DFT results

## GaAlAs₂ (P3m1)
PBE results
calculated Eg: 0.64 eV

## NiAg₂Al₃ (P4/mmm), -1.5% (001) biaxial strain
WC results
calculated Eg: 0.00 eV

## CdIn₂S₄ (Fd3̄m)
PBEsol results
calculated Eg: 1.19 eV
observed: band gap = 2.3 eV (thiospinel, powder, UV-vis/NIR diffuse reflectance)

## In₃GaTe₂Se₂ (P3m1), -1% (0001) biaxial strain
HSE06@PBE results
calculated Eg: 1.00 eV